* Fr2Mn2BrCl5 in Amm2, no. 38, +0.8% uniaxial strain along [100]: DFT-r2SCAN (remark: not the ground state) theoretical VBM–CBM gap 2.50 eV
* Ge3Si2C in I-4m2, no. 119, at 5 GPa: GFN1-xTB (tight binding) electronic density of states near the Fermi level (within about 0.2 eV) 0.054 states/eV per atom
* chalcopyrite MgSiN2 in I-42d, no. 122, +1.5% uniaxial strain along [110]: PET-OMat-S (machine-learned potential) directionally averaged lattice thermal conductivity κL at 300 K 47.31 W/m-K, basal-plane (⊥ c) lattice thermal conductivity at T = 300 K 49.89 W/m-K, lattice thermal conductivity κL along c at 300 K 42.14 W/m-K, direction-averaged lattice contribution to the thermal conductivity at 300 K with every element isotopically pure 49.83 W/m-K; vs experiment: unstrained MgSiN2 (Pna21): thermal conductivity = 23 W/(m K) (polycrystal, 300 K), thermal conductivity = 23 W/(m K) (ceramic, 300 K)
* SrYZn in P4/nmm, no. 129: DFT-r2SCAN electronic density of states near the Fermi level (within about 0.2 eV) 1.057 states/eV per atom, isotropically averaged Drude plasma energy 2.189 eV, intraband plasma energy for polarisation parallel to the basal plane 2.507 eV, ħω_p,c 1.344 eV, (ρλ)_avg over directions 27.84 10⁻¹⁶ Ω m², basal-plane ρλ 22.28 10⁻¹⁶ Ω m²
* InAl6N7 in R3m, no. 160, +1% uniaxial strain along [0001]: DFT-r2SCAN average volume per atom 11.2 Å³ per atom
* Hf3Ge3N8 in R-3m, no. 166: DFT-r2SCAN (remark: doubtful) formation energy per atom -0.81 eV/atom
* NbVFe in Imma: BLYP electronic density of states near the Fermi level (within about 0.2 eV) 1.325 states/eV per atom
* NaAg3Br3I in P4/mmm: DFT-r2SCAN hole effective mass (harmonic mean over directions) 0.464 m₀, highest zone-center phonon frequency of the computed cell 196.7 cm^-1
* Al7P3Bi2Sb2 in R3m, no. 160: MS1 (remark: doubtful: it includes the strain energy of another functional's geometry) formation energy per atom -0.27 eV/atom
* MgGaAlO4 in R3m, no. 160: MACE-MPA-0 (machine-learned potential) average volume per atom 10.5 Å³ per atom
* GeSi7 in Pmm2, no. 25: DFT-r2SCAN theoretical lowest direct band-gap energy E_dir 0.883 eV
* CsLaSe2 in P-3m1, no. 164, on the lattice of CsYSe2: DFT-HSE06 theoretical lowest direct band-gap energy E_dir 3.034 eV
* Hf2IrSi2 in Immm, no. 71: SevenNet-0 (machine-learned potential) lowest zone-center optical phonon frequency (negative if imaginary) 75.71 cm^-1
* Pt5In in P-62m, no. 189, -0.8% biaxial strain in the (0001) plane: PET-OMat-S (machine-learned potential) energy relative to the unstrained structure 1.757 meV atom⁻¹, direction-averaged in-plane stress σip (positive for tension) -2.195 GPa
* TaSiP in P4/nmm, no. 129: PET-MAD-S 1.6 (machine-learned potential) formation energy per atom -0.68 eV/atom
* Mn2FeIn in F-43m: MACE-MPA-0 (machine-learned potential) (remark: not the ground state) average volume per atom 14.5 Å³ per atom
* InSb2Te in P-1, no. 2, -1% biaxial strain in the (010) plane: DFT-PBEsol lattice constant a 4.246 angstrom, lattice parameter b 6.885 angstrom, c 8.915 angstrom, crystal density 6.971 g/cm³, nearest-neighbor distance averaged over all atoms 2.927 angstrom, shortest center-to-vertex distance in the Sb coordination polyhedron 2.909 angstrom
* Zr4PdPt in P4/mmm, no. 123: DFT-r2SCAN formation energy per atom -0.65 eV/atom
* CaMgPd2Ge2 in P-3m1, no. 164: GAM formation energy per atom -0.46 eV/atom
* LiGaS2 in I-42d, no. 122: WC average volume per atom 20.1 Å³ per atom; vs experiment: LiGaS2 (Pna21): volume = 19.90 Å³/atom (diffraction)
* NaGaSi in P63/mmc, no. 194: PET-MAD-S 1.6 (machine-learned potential) lowest zone-center optical phonon frequency (negative if imaginary) 54.97 cm^-1
* Rb3Cl2Br in P-3m1, no. 164: DFT-PBEsol lowest zone-center optical phonon frequency (negative if imaginary) 50.69 cm^-1, average electronic part of the relative permittivity 2.465, long-wavelength index of refraction (isotropic average) 1.570, refractive index difference ne − no -0.001
* AgInSn2 in P4/mmm: DFT-HSE06 Debye temperature (elastic) 138.2 K
* 1T-SnSe2 in P-3m1: r2SCAN+D3(BJ) lattice constant a 3.825 angstrom, c 6.230 angstrom, crystal density 5.820 g/cm³, nearest-neighbor distance averaged over all atoms 2.712 angstrom, Sn–neighbour distance averaged over the 6 closest atoms 2.712 angstrom; vs experiment: a = 3.81, c = 6.14 Å (single crystal), density = 6.01 g/cm³ (trigonal)
* In3GaAlAs5 in R3m, no. 160, on the lattice of In3GaAlP5: GW (G0W0@r2SCAN) theoretical lowest direct band-gap energy E_dir 1.222 eV
* Ca3SiO5 in P-43m, no. 215: MACE-MPA-0+D3(BJ) (machine-learned potential) aggregate compressional wave velocity VP 7.433 km s⁻¹, isotropic aggregate VS 3.833 km s⁻¹, Debye temperature (elastic) 534.5 K
* CdGa2O4 spinel: r2SCAN+rVV10 formation energy per atom -1.92 eV/atom; vs experiment: formation enthalpy = -1356 kJ/mol (298 K, Kubaschewski's thermochemical tables)
* Y2Sc4In2PN in I4/mmm, no. 139: DFT-r2SCAN (remark: doubtful: the cell and its end members may not have kept one structure) ΔE_mix vs. P4/mmm YSc2InN and P4/mmm YSc2InP -6.340 meV atom⁻¹
* BaSrZnCd3Al2Si2 in P1: DFT-PBEsol electronic density of states near the Fermi level (within about 0.4 eV) 0.274 states/eV per atom, G_VRH 40.88 GPa, E_VRH 99.41 GPa, highest zone-center phonon frequency of the computed cell 363.8 cm^-1, ΔE_mix vs. C2 Sr2ZnCd3Al2Si2 and C2 Ba2ZnCd3Al2Si2 3.304 meV atom⁻¹, Poisson's ratio from the Hill-averaged bulk and shear moduli 0.216
* Be3N2 in P63/mmc, no. 194, +1.2% biaxial strain in the (0001) plane: DFT-PBEsol (remark: without LO-TO splitting) highest optical phonon frequency at Γ 1116 cm^-1
* YFe2Ga2C in P4/mmm, -3% biaxial strain in the (001) plane: DFT-PBEsol electronic density of states near the Fermi level (within about 0.2 eV) 0.565 states/eV per atom, energy relative to the unstrained structure 33.62 meV atom⁻¹, direction-averaged in-plane stress σip (positive for tension) -14.24 GPa
* Cu2Al2SeS3 in C2, no. 5, +1% uniaxial strain along [010]: DFT-HSE06 maximum first-shell bond length around selenium 2.458 angstrom, mean transverse normal strain -0.358 %